Relaxed structures from a DFT study of Fe on Ge's site in GeO2 (P42/mnm)

They can include metastable forms and reference structures, such as a clean host or a free molecule. Learned potentials proposed many of the starting structures, and made any amorphous part.

A periodic cell (FeGe31O64, charge -2, net moment 4 μB), relaxed in HSE06:
96
Lattice="0 8.8233 -5.7402 8.8233 0 -5.7402 -8.8233 0 -5.7402" pbc="T T T"
O 0.899 7.924 -15.645
O -1.37 7.455 -14.342
O 0.846 3.561 -12.92
O -0.859 5.265 -12.913
Ge -2.208 6.617 -12.921
Ge 2.206 6.617 -12.913
O -3.56 7.966 -12.913
O 0.855 7.968 -12.896
O 5.263 7.978 -12.92
O -1.352 3.056 -11.482
Ge -0.009 4.398 -11.482
O -3.062 5.763 -11.482
O 1.353 5.755 -11.482
O -5.769 7.473 -11.482
O -1.359 7.466 -11.482
O 3.069 7.471 -11.482
Ge -4.428 8.816 -11.482
Ge 2.213 2.214 -10.057
O -0.859 5.265 -10.051
Ge 2.206 6.617 -10.051
Ge 6.609 6.611 -10.057
O -3.56 7.966 -10.051
O 0.855 7.969 -10.068
Ge -2.175 2.175 -10.029
O -3.555 3.555 -10.049
O 0.846 3.561 -10.044
O 5.265 3.558 -10.042
O -5.27 5.271 -10.049
O 3.557 5.267 -10.042
Ge -6.65 6.65 -10.029
Ge -2.208 6.617 -10.043
O 5.263 7.978 -10.044
O -0.9 0.901 -9.905
Ge -0.001 0.001 -8.624
O -3.101 1.374 -8.587
O 1.369 1.37 -8.602
O 5.723 1.375 -8.636
O -5.758 3.067 -8.611
O -1.374 3.101 -8.587
O 3.066 3.068 -8.612
O 7.449 3.101 -8.636
Ge -4.412 4.413 -8.616
Ge -0.001 4.413 -8.612
Ge 4.411 4.413 -8.608
O -7.45 5.724 -8.587
O 1.373 5.725 -8.636
O -3.067 5.758 -8.611
O 5.756 5.758 -8.612
O -5.724 7.451 -8.587
O -1.37 7.455 -8.621
O 3.099 7.451 -8.636
O 0.899 7.924 -7.318
O -5.264 0.848 -7.18
O -0.856 0.857 -7.156
O 3.559 0.86 -7.173
Ge -6.611 2.215 -7.166
Ge -2.208 2.208 -7.173
Ge 2.207 2.209 -7.18
Ge 6.648 2.175 -7.194
O -3.558 3.558 -7.181
O 0.858 3.561 -7.173
O 5.269 3.555 -7.174
O -5.266 5.267 -7.181
O -0.847 5.265 -7.18
O 3.554 5.27 -7.174
Ge -2.214 6.611 -7.166
Ge 2.174 6.65 -7.194
Ge -0.001 0.001 -5.742
Ge 4.426 0.01 -5.742
O -7.397 1.428 -5.742
O -3.07 1.355 -5.742
O 1.358 1.359 -5.742
O 5.767 1.352 -5.741
O -5.726 3.099 -5.742
O -1.354 3.071 -5.742
O 3.061 3.062 -5.742
Ge -4.412 4.413 -5.742
Ge 0.008 4.428 -5.742
Ge 4.411 4.413 -5.741
O -3.098 5.726 -5.742
O 1.351 5.769 -5.741
O -1.428 7.397 -5.742
O -5.264 0.847 -4.304
O -0.856 0.857 -4.328
O 3.559 0.859 -4.311
Ge -2.208 2.208 -4.311
Ge 2.207 2.209 -4.303
O 0.857 3.56 -4.311
O -0.847 5.265 -4.304
Ge -4.412 0.001 -2.871
Ge 0 0.001 -2.859
Ge 4.411 0.001 -2.871
O 1.369 1.371 -2.881
Ge -0.001 4.413 -2.872
O -0.9 0.901 -1.579
Fe -0.001 0.001 -0.001

A periodic cell (FeGe31O64, charge -1, net moment 1 μB), relaxed in HSE06 with forces of up to 0.20 eV/Å left:
96
Lattice="0 8.8233 -5.7402 8.8233 0 -5.7402 -8.8233 0 -5.7402" pbc="T T T"
O 0.855 7.966 -15.753
O 1.35 5.757 -14.344
O -1.366 7.469 -14.346
O 3.064 7.472 -14.343
O 0.844 3.564 -12.919
O -0.862 5.27 -12.916
Ge -2.214 6.62 -12.919
Ge 2.196 6.625 -12.918
O -3.565 7.972 -12.915
O 0.846 7.975 -12.913
O 5.258 7.978 -12.918
O 1.349 1.359 -11.482
O -1.361 3.066 -11.482
O 3.059 3.07 -11.482
Ge -0.01 4.409 -11.482
Ge 4.406 4.417 -11.482
O -3.066 5.766 -11.482
O 1.346 5.766 -11.481
O 5.753 5.763 -11.482
O -5.768 7.474 -11.482
O -1.361 7.473 -11.482
O 3.055 7.477 -11.482
O 7.461 7.472 -11.482
Ge 2.187 2.198 -10.061
Ge 6.624 6.635 -10.06
O 0.846 7.975 -10.05
O -0.867 0.867 -10.013
Ge -2.184 2.183 -10.042
O -3.559 3.557 -10.047
O 0.843 3.564 -10.046
O 5.26 3.562 -10.048
O -5.276 5.275 -10.047
O -0.862 5.269 -10.049
O 3.552 5.271 -10.048
Ge -6.651 6.65 -10.042
Ge -2.214 6.62 -10.045
Ge 2.197 6.626 -10.046
O -3.565 7.971 -10.048
O 5.258 7.978 -10.046
Ge -0.006 0.005 -8.635
Ge 4.406 0.004 -8.612
O -3.076 1.36 -8.603
O 1.354 1.364 -8.607
O 5.747 1.36 -8.62
O -5.771 3.064 -8.604
O -1.363 3.076 -8.603
O 3.052 3.064 -8.62
O 7.462 3.076 -8.62
Ge -4.418 4.416 -8.617
Ge -0.006 4.416 -8.612
Ge 4.406 4.416 -8.607
Ge 8.818 4.417 -8.612
O -3.065 5.768 -8.605
O 1.35 5.757 -8.62
O 5.759 5.769 -8.618
O -1.366 7.469 -8.618
O 3.064 7.473 -8.62
O -5.269 0.855 -7.178
O -0.858 0.858 -7.174
O 3.553 0.861 -7.175
Ge -6.636 2.197 -7.162
Ge -2.209 2.207 -7.177
Ge 2.202 2.213 -7.18
Ge 6.639 2.183 -7.182
O -3.564 3.562 -7.176
O 0.85 3.563 -7.175
O 5.264 3.557 -7.176
O -5.271 5.271 -7.176
O -0.855 5.269 -7.178
O 3.547 5.275 -7.177
Ge -2.199 6.635 -7.164
Ge 2.173 6.649 -7.182
O 0.855 7.965 -7.211
Ge -4.425 0.001 -5.742
Ge -0.006 0.005 -5.742
Ge 4.413 0.009 -5.742
Fe 8.817 0.004 -5.742
O -3.067 1.356 -5.741
O 1.35 1.36 -5.742
O 5.757 1.359 -5.742
O -1.358 3.066 -5.741
O 3.054 3.066 -5.742
Ge -0.002 4.423 -5.742
Ge 4.406 4.416 -5.742
O 1.349 5.766 -5.742
O -5.27 0.855 -4.305
O -0.858 0.858 -4.311
O 3.553 0.861 -4.309
Ge -2.208 2.207 -4.305
Ge 2.202 2.213 -4.304
O 0.85 3.563 -4.308
O -0.856 5.269 -4.306
Ge 4.406 0.005 -2.872
O 1.354 1.364 -2.877
Ge -0.006 0.005 -2.848
O -0.867 0.867 -1.47

A periodic cell (FeGe31O64, charge -1, net moment 3 μB), relaxed in HSE06 with forces of up to 0.16 eV/Å left:
96
Lattice="0 8.8233 -5.7402 8.8233 0 -5.7402 -8.8233 0 -5.7402" pbc="T T T"
O 0.852 7.965 -15.758
O -1.371 7.462 -14.352
O 1.343 5.76 -14.347
O 3.057 7.474 -14.346
O 0.85 3.573 -12.919
O -0.866 5.267 -12.913
Ge -2.214 6.62 -12.917
Ge 2.196 6.62 -12.918
O -3.566 7.968 -12.913
O 0.845 7.972 -12.913
O 5.243 7.967 -12.919
O 1.411 1.42 -11.48
O -1.359 3.061 -11.48
O 3.089 3.099 -11.48
Ge -0.009 4.409 -11.48
Ge 4.404 4.413 -11.48
O 5.718 5.727 -11.48
O -3.068 5.765 -11.48
O 1.343 5.767 -11.479
O 7.396 7.405 -11.48
O -5.772 7.474 -11.48
O -1.36 7.472 -11.48
O 3.049 7.474 -11.48
Ge 2.209 2.219 -10.059
Ge 6.598 6.607 -10.058
O -0.869 0.862 -10.017
Ge -2.191 2.185 -10.041
O -3.561 3.555 -10.048
O 0.849 3.573 -10.041
O 5.261 3.556 -10.035
O -5.278 5.272 -10.048
O -0.865 5.267 -10.047
O 3.546 5.27 -10.036
Ge -6.648 6.642 -10.042
Ge -2.213 6.62 -10.043
Ge 2.197 6.62 -10.042
O -3.566 7.967 -10.047
O 0.845 7.972 -10.047
O 5.244 7.967 -10.041
Ge -0.008 0.002 -8.627
Ge 4.403 0.001 -8.61
O -3.073 1.353 -8.606
O 1.355 1.364 -8.611
O 5.75 1.352 -8.613
O -5.768 3.064 -8.61
O -1.36 3.067 -8.606
O 3.055 3.064 -8.61
O 7.465 3.066 -8.613
Ge -4.42 4.413 -8.616
Ge -0.008 4.413 -8.61
Ge 4.404 4.413 -8.604
Ge 8.815 4.413 -8.61
O -3.071 5.762 -8.61
O 1.343 5.759 -8.613
O 5.752 5.762 -8.609
O -1.371 7.462 -8.608
O 3.057 7.474 -8.613
O -5.26 0.859 -7.179
O -0.861 0.854 -7.173
O 3.55 0.859 -7.173
Ge -6.614 2.219 -7.161
Ge -2.213 2.206 -7.177
Ge 2.198 2.207 -7.177
Ge 6.632 2.185 -7.178
O -3.562 3.556 -7.184
O 0.849 3.559 -7.173
O 5.262 3.554 -7.172
O -5.277 5.271 -7.184
O -0.866 5.253 -7.179
O 3.545 5.272 -7.172
Ge -2.225 6.607 -7.161
Ge 2.175 6.641 -7.178
O 0.852 7.964 -7.202
Ge -4.424 0.001 -5.74
Ge -0.008 0.001 -5.739
Ge 4.407 0.002 -5.74
Fe 8.815 0.002 -5.74
O -3.066 1.352 -5.739
O 1.344 1.354 -5.74
O 5.756 1.352 -5.74
O -1.359 3.059 -5.739
O 3.051 3.061 -5.739
Ge -0.008 4.417 -5.74
Ge 4.403 4.413 -5.74
O 1.342 5.766 -5.74
O -5.26 0.859 -4.301
O -0.861 0.854 -4.307
O 3.55 0.859 -4.307
Ge -2.213 2.206 -4.301
Ge 2.197 2.207 -4.302
O 0.849 3.559 -4.306
O -0.866 5.253 -4.301
Ge -0.008 0.001 -2.852
Ge 4.404 0.002 -2.87
O 1.354 1.364 -2.868
O -0.868 0.861 -1.461

A periodic cell (FeGe31O64, charge -1, net moment 5 μB), relaxed in HSE06 with forces of up to 0.13 eV/Å left:
96
Lattice="0 8.8233 -5.7402 8.8233 0 -5.7402 -8.8233 0 -5.7402" pbc="T T T"
O 0.874 7.943 -15.701
O -1.37 7.463 -14.345
O 0.845 3.563 -12.917
O -0.865 5.266 -12.912
Ge -2.214 6.619 -12.915
Ge 2.199 6.617 -12.915
O -3.567 7.968 -12.912
O 0.846 7.971 -12.904
O 5.253 7.972 -12.917
O 1.396 1.405 -11.48
O -1.358 3.058 -11.48
O 3.082 3.091 -11.48
Ge -0.011 4.406 -11.48
Ge 4.404 4.413 -11.48
O 5.725 5.735 -11.48
O -3.069 5.764 -11.48
O 1.346 5.762 -11.479
O 7.411 7.421 -11.48
O -5.775 7.474 -11.48
O -1.362 7.471 -11.48
O 3.055 7.471 -11.48
Ge -4.427 8.822 -11.48
Ge 2.206 2.215 -10.054
Ge 6.601 6.611 -10.053
O 0.846 7.971 -10.056
O -0.89 0.883 -9.961
Ge -2.198 2.191 -10.033
O -3.563 3.556 -10.047
O 0.844 3.563 -10.042
O 5.259 3.558 -10.039
O -5.277 5.27 -10.047
O -0.865 5.266 -10.048
O 3.548 5.268 -10.039
Ge -6.642 6.635 -10.033
Ge -2.214 6.619 -10.044
Ge 2.199 6.618 -10.044
O -3.567 7.967 -10.048
O 5.253 7.972 -10.042
Ge -0.008 0.001 -8.611
Ge 4.403 0.001 -8.61
O -3.09 1.365 -8.598
O 1.354 1.363 -8.605
O 5.733 1.364 -8.621
O -5.769 3.064 -8.609
O -1.372 3.084 -8.598
O 3.054 3.064 -8.611
O 7.452 3.084 -8.622
Ge -4.42 4.413 -8.614
Ge -0.008 4.413 -8.61
Ge 4.404 4.413 -8.606
Ge 8.815 4.413 -8.609
O -7.468 5.742 -8.598
O 1.355 5.742 -8.621
O -3.071 5.762 -8.609
O 5.753 5.762 -8.61
O -5.749 7.461 -8.598
O -1.37 7.463 -8.614
O 3.075 7.462 -8.622
O 0.874 7.943 -7.258
O -5.269 0.854 -7.177
O -0.862 0.855 -7.164
O 3.55 0.858 -7.172
Ge -6.618 2.215 -7.166
Ge -2.215 2.208 -7.174
Ge 2.198 2.207 -7.175
Ge 6.626 2.191 -7.187
O -3.564 3.558 -7.181
O 0.849 3.56 -7.172
O 5.261 3.556 -7.172
O -5.275 5.268 -7.181
O -0.861 5.263 -7.178
O 3.546 5.27 -7.173
Ge -2.222 6.611 -7.166
Ge 2.181 6.635 -7.187
Ge -0.008 0.002 -5.74
Ge 4.41 0.004 -5.739
Fe 8.815 0.001 -5.74
O -3.071 1.356 -5.739
O 1.346 1.355 -5.74
O 5.759 1.352 -5.74
O -1.362 3.065 -5.739
O 3.052 3.062 -5.739
Ge -0.006 4.42 -5.74
Ge 4.403 4.413 -5.74
O 1.342 5.769 -5.74
O -5.27 0.854 -4.302
O -0.862 0.856 -4.316
O 3.55 0.859 -4.308
Ge -2.215 2.208 -4.304
Ge 2.197 2.207 -4.304
O 0.849 3.56 -4.307
O -0.861 5.263 -4.302
Ge -0.008 0.001 -2.869
Ge 4.404 0.002 -2.87
O 1.354 1.363 -2.874
O -0.89 0.883 -1.518

A periodic cell (FeGe31O64, charge +1, net moment 3 μB), relaxed in DD-RSH-CAM:
96
Lattice="0 8.8233 -5.7402 8.8233 0 -5.7402 -8.8233 0 -5.7402" pbc="T T T"
O 0.852 7.972 -15.768
O -1.353 7.472 -14.348
O 0.853 3.559 -12.921
O -0.849 5.263 -12.916
Ge -2.206 6.619 -12.91
Ge 2.202 6.621 -12.915
O -3.562 7.976 -12.915
O 0.85 7.974 -12.913
O 5.264 7.971 -12.921
O -1.363 3.061 -11.482
Ge 0.006 4.413 -11.482
O -3.059 5.766 -11.482
O 1.357 5.767 -11.482
O -5.764 7.462 -11.482
O -1.355 7.47 -11.482
O 3.057 7.467 -11.482
Ge 4.411 8.818 -11.482
Ge -2.239 2.24 -10.051
O 5.26 3.564 -10.051
O 3.562 5.262 -10.051
Ge -6.585 6.586 -10.051
Ge -2.206 6.619 -10.054
O -0.852 0.853 -10.029
Ge 2.212 2.214 -10.025
O -3.568 3.568 -10.045
O 0.853 3.559 -10.043
O -5.256 5.257 -10.045
O -0.849 5.263 -10.048
Ge 2.202 6.621 -10.048
Ge 6.61 6.612 -10.025
O -3.562 7.976 -10.048
O 0.85 7.974 -10.05
O 5.264 7.971 -10.043
Ge 0 0.001 -8.586
O -3.054 1.358 -8.616
O 1.352 1.354 -8.608
O 5.77 1.359 -8.607
O -5.767 3.058 -8.618
O -1.358 3.054 -8.616
O 3.057 3.058 -8.605
O 7.466 3.054 -8.607
Ge -4.412 4.413 -8.605
Ge 0 4.413 -8.612
Ge 4.411 4.413 -8.618
O -7.467 5.771 -8.616
O -3.058 5.767 -8.618
O 1.357 5.771 -8.607
O 5.766 5.767 -8.605
O -5.771 7.467 -8.616
O -1.353 7.472 -8.616
O 3.052 7.467 -8.607
O 3.561 0.85 -7.176
O -5.266 0.855 -7.181
O -0.851 0.851 -7.173
Ge -6.611 2.213 -7.199
Ge -2.204 2.204 -7.175
Ge 2.205 2.207 -7.17
Ge 6.584 2.239 -7.172
O -3.563 3.563 -7.173
O 0.848 3.562 -7.175
O 5.255 3.569 -7.179
O -5.262 5.262 -7.173
O -0.854 5.266 -7.181
O 3.567 5.257 -7.179
Ge -2.213 6.612 -7.199
Ge 2.238 6.586 -7.172
O 0.851 7.973 -7.195
Ge -4.412 0.008 -5.742
Ge -0.001 0.001 -5.742
O -7.468 1.356 -5.742
O -3.058 1.358 -5.742
O 1.354 1.355 -5.742
O 5.763 1.363 -5.741
O -5.785 3.04 -5.742
O -1.358 3.058 -5.742
O 3.058 3.059 -5.742
Ge -4.412 4.413 -5.742
Ge -0.007 4.412 -5.742
Ge 4.411 4.413 -5.742
O -3.04 5.785 -5.742
O 1.362 5.764 -5.741
O -1.356 7.469 -5.742
O 3.561 0.85 -4.308
O -5.266 0.855 -4.303
O -0.851 0.851 -4.31
Ge -2.204 2.204 -4.309
Ge 2.205 2.207 -4.314
O 0.848 3.563 -4.308
O -0.855 5.266 -4.303
Ge -4.412 0.001 -2.872
Ge -0.001 0.001 -2.897
Ge 4.411 0.001 -2.872
O 1.352 1.354 -2.875
Ge -0.001 4.413 -2.872
O -0.853 0.854 -1.455
Fe -0.001 0.001 -0.002

A periodic cell (FeGe31O64, charge -2, net moment 4 μB), relaxed in DD-RSH-CAM with forces of up to 0.14 eV/Å left:
96
Lattice="0 8.8233 -5.7402 8.8233 0 -5.7402 -8.8233 0 -5.7402" pbc="T T T"
O 0.9 7.924 -15.628
O -1.376 7.45 -14.343
O 0.843 3.565 -12.92
O -0.857 5.26 -12.913
Ge -2.209 6.616 -12.921
Ge 2.207 6.617 -12.912
O -3.565 7.968 -12.912
O 0.852 7.972 -12.893
O 5.259 7.981 -12.92
O -1.35 3.047 -11.482
Ge -0.01 4.397 -11.482
O -3.059 5.766 -11.482
O 1.356 5.758 -11.482
O -5.778 7.475 -11.481
O -1.363 7.462 -11.482
O 3.065 7.467 -11.482
Ge -4.428 8.815 -11.482
Ge 2.218 2.219 -10.056
O -0.857 5.26 -10.051
Ge 2.207 6.617 -10.052
Ge 6.605 6.606 -10.057
O -3.565 7.968 -10.051
O 0.852 7.972 -10.071
Ge -2.173 2.174 -10.026
O -3.558 3.558 -10.05
O 0.843 3.565 -10.044
O 5.262 3.562 -10.041
O -5.267 5.267 -10.05
O 3.56 5.264 -10.041
Ge -2.209 6.616 -10.043
Ge -6.651 6.652 -10.025
O 5.258 7.981 -10.044
O -0.901 0.902 -9.888
Ge 0 0.001 -8.618
O -3.096 1.376 -8.586
O 1.374 1.376 -8.602
O 5.727 1.377 -8.638
O -5.759 3.066 -8.613
O -1.376 3.097 -8.586
O 3.064 3.066 -8.611
O 7.447 3.096 -8.638
Ge -4.412 4.413 -8.617
Ge 0 4.413 -8.612
Ge 4.411 4.413 -8.607
O -7.449 5.728 -8.586
O 1.375 5.729 -8.638
O -3.066 5.759 -8.612
O 5.758 5.759 -8.611
O -5.728 7.449 -8.586
O -1.376 7.45 -8.621
O 3.095 7.449 -8.638
O 0.9 7.923 -7.335
O -5.26 0.845 -7.18
O -0.853 0.853 -7.153
O 3.564 0.858 -7.173
Ge -6.606 2.219 -7.167
Ge -2.208 2.209 -7.172
Ge 2.207 2.209 -7.18
Ge 6.65 2.174 -7.197
O -3.561 3.562 -7.182
O 0.856 3.565 -7.172
O 5.265 3.558 -7.174
O -5.263 5.264 -7.182
O -0.844 5.261 -7.18
O 3.557 5.267 -7.174
Ge -2.219 6.606 -7.167
Ge 2.172 6.651 -7.197
Ge -0.001 0.001 -5.742
Ge 4.426 0.01 -5.742
O -7.384 1.441 -5.742
O -3.067 1.358 -5.742
O 1.362 1.363 -5.742
O 5.777 1.35 -5.741
O -5.724 3.101 -5.741
O -1.357 3.067 -5.742
O 3.058 3.059 -5.742
Ge -4.412 4.413 -5.742
Ge 0.009 4.428 -5.742
Ge 4.411 4.413 -5.741
O -3.101 5.724 -5.741
O 1.349 5.778 -5.741
O -1.441 7.384 -5.742
O -5.26 0.845 -4.304
O -0.853 0.853 -4.331
O 3.564 0.857 -4.311
Ge -2.208 2.209 -4.312
Ge 2.208 2.209 -4.303
O 0.856 3.565 -4.311
O -0.844 5.26 -4.304
Ge -4.412 0.001 -2.871
Ge 0 0.001 -2.865
Ge 4.411 0.001 -2.871
O 1.375 1.376 -2.881
Ge -0.001 4.413 -2.872
O -0.901 0.902 -1.595
Fe -0.001 0.001 -0.002

A periodic cell (FeGe31O64, charge -1, net moment 1 μB), relaxed in DD-RSH-CAM with forces of up to 0.13 eV/Å left:
96
Lattice="0 8.8233 -5.7402 8.8233 0 -5.7402 -8.8233 0 -5.7402" pbc="T T T"
O 0.855 7.965 -15.741
O 1.353 5.763 -14.344
O -1.369 7.465 -14.347
O 3.059 7.469 -14.344
O 0.842 3.57 -12.918
O -0.859 5.265 -12.916
Ge -2.214 6.62 -12.921
Ge 2.199 6.623 -12.915
O -3.569 7.974 -12.916
O 0.844 7.977 -12.911
O 5.253 7.98 -12.918
O 1.378 1.389 -11.484
O -1.355 3.058 -11.482
O 3.063 3.074 -11.482
Ge -0.011 4.41 -11.482
Ge 4.406 4.416 -11.482
O -3.062 5.771 -11.482
O 1.348 5.769 -11.482
O 5.747 5.758 -11.482
O 7.434 7.444 -11.48
O -5.777 7.479 -11.482
O -1.365 7.469 -11.482
O 3.053 7.474 -11.482
Ge 2.196 2.207 -10.055
Ge 6.615 6.625 -10.055
O 0.845 7.977 -10.053
O -0.868 0.867 -10
Ge -2.184 2.183 -10.043
O -3.563 3.562 -10.048
O 0.842 3.569 -10.046
O 5.256 3.565 -10.046
O -5.272 5.271 -10.048
O -0.859 5.266 -10.048
O 3.555 5.267 -10.046
Ge -6.651 6.65 -10.043
Ge -2.214 6.62 -10.042
Ge 2.199 6.623 -10.05
O -3.569 7.975 -10.048
O 5.252 7.979 -10.045
Ge -0.007 0.004 -8.627
Ge 4.406 0.005 -8.612
O -3.071 1.363 -8.603
O 1.357 1.367 -8.607
O 5.753 1.364 -8.62
O -5.77 3.065 -8.61
O -1.365 3.071 -8.603
O 3.053 3.064 -8.614
O 7.458 3.07 -8.62
Ge -4.417 4.417 -8.617
Ge -0.006 4.416 -8.612
Ge 4.405 4.416 -8.606
Ge 8.817 4.416 -8.612
O -3.065 5.769 -8.609
O 1.354 5.762 -8.621
O 5.758 5.768 -8.614
O -1.369 7.466 -8.616
O 3.059 7.469 -8.621
O -5.264 0.853 -7.178
O -0.857 0.855 -7.171
O 3.557 0.858 -7.176
Ge -6.626 2.208 -7.17
Ge -2.211 2.209 -7.175
Ge 2.202 2.212 -7.181
Ge 6.639 2.183 -7.18
O -3.567 3.565 -7.178
O 0.848 3.567 -7.176
O 5.26 3.562 -7.176
O -5.269 5.268 -7.178
O -0.853 5.263 -7.178
O 3.551 5.271 -7.176
Ge -2.208 6.625 -7.168
Ge 2.172 6.65 -7.18
O 0.857 7.966 -7.224
Ge -4.424 0 -5.742
Ge -0.006 0.004 -5.742
Ge 4.412 0.009 -5.742
Fe 8.818 0.005 -5.742
O -3.065 1.358 -5.742
O 1.353 1.363 -5.742
O 5.765 1.354 -5.741
O -1.36 3.064 -5.742
O 3.051 3.062 -5.742
Ge -0.001 4.422 -5.742
Ge 4.406 4.416 -5.742
O 1.344 5.775 -5.742
O -5.264 0.853 -4.306
O -0.856 0.856 -4.312
O 3.557 0.858 -4.308
Ge -2.21 2.209 -4.31
Ge 2.202 2.213 -4.303
O 0.847 3.567 -4.308
O -0.854 5.262 -4.306
Ge -0.004 0.005 -2.857
Ge 4.405 0.005 -2.872
O 1.357 1.368 -2.877
O -0.867 0.868 -1.483

A periodic cell (FeGe31O64, charge -1, net moment 3 μB), relaxed in DD-RSH-CAM with forces of up to 0.18 eV/Å left:
96
Lattice="0 8.8233 -5.7402 8.8233 0 -5.7402 -8.8233 0 -5.7402" pbc="T T T"
O 0.852 7.964 -15.749
O -1.375 7.458 -14.351
O 1.346 5.762 -14.345
O 3.055 7.47 -14.345
O 0.846 3.576 -12.919
O -0.863 5.264 -12.913
Ge -2.214 6.619 -12.916
Ge 2.197 6.62 -12.917
O -3.569 7.971 -12.913
O 0.842 7.975 -12.912
O 5.24 7.971 -12.918
O 1.42 1.429 -11.48
O -1.362 3.056 -11.48
O 3.088 3.098 -11.48
Ge -0.009 4.409 -11.48
Ge 4.404 4.413 -11.48
O 5.719 5.728 -11.48
O -3.065 5.768 -11.48
O 1.346 5.77 -11.479
O 7.387 7.397 -11.48
O -5.777 7.472 -11.48
O -1.364 7.469 -11.48
O 3.046 7.47 -11.48
Ge 2.211 2.221 -10.058
Ge 6.596 6.606 -10.058
O -0.869 0.862 -10.008
Ge -2.191 2.184 -10.039
O -3.565 3.558 -10.048
O 0.846 3.576 -10.041
O 5.258 3.559 -10.036
O -5.275 5.268 -10.048
O -0.863 5.263 -10.047
O 3.55 5.267 -10.036
Ge -6.649 6.642 -10.04
Ge -2.214 6.619 -10.043
Ge 2.197 6.62 -10.042
O -3.569 7.97 -10.046
O 0.842 7.975 -10.048
O 5.24 7.971 -10.041
Ge -0.008 0.002 -8.626
Ge 4.403 0.001 -8.61
O -3.071 1.356 -8.605
O 1.359 1.368 -8.611
O 5.752 1.355 -8.614
O -5.771 3.062 -8.611
O -1.363 3.065 -8.605
O 3.052 3.062 -8.609
O 7.461 3.065 -8.615
Ge -4.42 4.413 -8.616
Ge -0.008 4.413 -8.61
Ge 4.404 4.413 -8.604
Ge 8.815 4.413 -8.609
O -3.068 5.764 -8.611
O 1.347 5.761 -8.615
O 5.755 5.764 -8.608
O -1.375 7.458 -8.609
O 3.055 7.47 -8.615
O -5.256 0.856 -7.178
O -0.858 0.851 -7.172
O 3.553 0.856 -7.173
Ge -6.612 2.22 -7.162
Ge -2.213 2.206 -7.177
Ge 2.198 2.207 -7.176
Ge 6.633 2.184 -7.181
O -3.566 3.559 -7.184
O 0.846 3.563 -7.173
O 5.259 3.558 -7.171
O -0.862 5.25 -7.178
O -5.274 5.267 -7.184
O 3.548 5.268 -7.172
Ge -2.227 6.606 -7.162
Ge 2.175 6.642 -7.181
O 0.853 7.963 -7.212
Ge -4.424 0 -5.74
Ge -0.008 0.002 -5.739
Ge 4.407 0.003 -5.74
Fe 8.815 0.002 -5.74
O -3.063 1.356 -5.739
O 1.348 1.357 -5.74
O 5.761 1.355 -5.74
O -1.363 3.056 -5.739
O 3.048 3.058 -5.739
Ge -0.007 4.417 -5.74
Ge 4.403 4.413 -5.74
O 1.345 5.771 -5.74
O -5.256 0.856 -4.301
O -0.858 0.851 -4.308
O 3.553 0.856 -4.307
Ge -2.213 2.206 -4.301
Ge 2.197 2.207 -4.303
O 0.846 3.563 -4.306
O -0.862 5.25 -4.301
Ge -0.008 0.001 -2.853
Ge 4.404 0.002 -2.87
O 1.359 1.368 -2.868
O -0.869 0.862 -1.471

A periodic cell (FeGe31O64, charge -1, net moment 5 μB), relaxed in DD-RSH-CAM with forces of up to 0.13 eV/Å left:
96
Lattice="0 8.8233 -5.7402 8.8233 0 -5.7402 -8.8233 0 -5.7402" pbc="T T T"
O 0.872 7.944 -15.694
O -1.375 7.458 -14.343
O 0.842 3.567 -12.917
O -0.863 5.262 -12.912
Ge -2.215 6.619 -12.914
Ge 2.2 6.617 -12.915
O -3.571 7.971 -12.911
O 0.842 7.974 -12.902
O 5.249 7.975 -12.918
O 1.403 1.412 -11.48
O -1.359 3.051 -11.48
O 3.081 3.091 -11.48
Ge -0.011 4.406 -11.48
Ge 4.404 4.413 -11.48
O 5.726 5.736 -11.48
O -3.066 5.767 -11.48
O 1.35 5.765 -11.479
O 7.404 7.414 -11.48
O -5.782 7.474 -11.48
O -1.365 7.468 -11.48
O 3.052 7.467 -11.48
Ge -4.427 8.822 -11.48
Ge 2.208 2.217 -10.053
Ge 6.599 6.609 -10.052
O 0.842 7.974 -10.057
O -0.889 0.882 -9.954
Ge -2.196 2.189 -10.031
O -3.566 3.559 -10.047
O 0.841 3.567 -10.042
O 5.256 3.561 -10.038
O -5.274 5.267 -10.048
O -0.863 5.262 -10.048
O 3.552 5.265 -10.038
Ge -6.644 6.637 -10.031
Ge -2.214 6.619 -10.045
Ge 2.2 6.617 -10.044
O -3.571 7.97 -10.048
O 5.25 7.975 -10.042
Ge -0.008 0.001 -8.608
Ge 4.403 0.001 -8.61
O -3.087 1.367 -8.597
O 1.359 1.368 -8.603
O 5.736 1.367 -8.622
O -5.771 3.062 -8.609
O -1.374 3.08 -8.597
O 3.052 3.062 -8.61
O 7.45 3.081 -8.623
Ge -4.42 4.413 -8.614
Ge -0.008 4.413 -8.61
Ge 4.404 4.413 -8.605
Ge 8.815 4.413 -8.609
O -7.465 5.746 -8.597
O 1.358 5.745 -8.623
O -3.068 5.764 -8.61
O 5.755 5.764 -8.61
O -5.752 7.459 -8.597
O -1.375 7.458 -8.616
O 3.072 7.459 -8.623
O 0.872 7.944 -7.266
O -5.266 0.851 -7.177
O -0.858 0.852 -7.162
O 3.555 0.856 -7.171
Ge -6.616 2.217 -7.167
Ge -2.216 2.209 -7.174
Ge 2.198 2.208 -7.175
Ge 6.628 2.189 -7.19
O -3.568 3.561 -7.181
O 0.846 3.564 -7.171
O 5.258 3.559 -7.172
O -5.272 5.265 -7.181
O -0.858 5.259 -7.178
O 3.549 5.267 -7.172
Ge -2.224 6.609 -7.167
Ge 2.179 6.637 -7.19
Ge -0.008 0.002 -5.739
Ge 4.411 0.004 -5.74
Fe 8.815 0.001 -5.74
O -3.068 1.359 -5.739
O 1.349 1.359 -5.74
O 5.766 1.353 -5.74
O -1.366 3.061 -5.739
O 3.049 3.059 -5.739
Ge -0.006 4.42 -5.74
Ge 4.403 4.413 -5.74
O 1.343 5.775 -5.74
O -5.266 0.851 -4.302
O -0.859 0.852 -4.317
O 3.555 0.856 -4.308
Ge -2.216 2.209 -4.304
Ge 2.198 2.208 -4.304
O 0.846 3.564 -4.308
O -0.858 5.259 -4.302
Ge -0.008 0.001 -2.872
Ge 4.404 0.002 -2.87
O 1.358 1.368 -2.876
O -0.889 0.882 -1.525
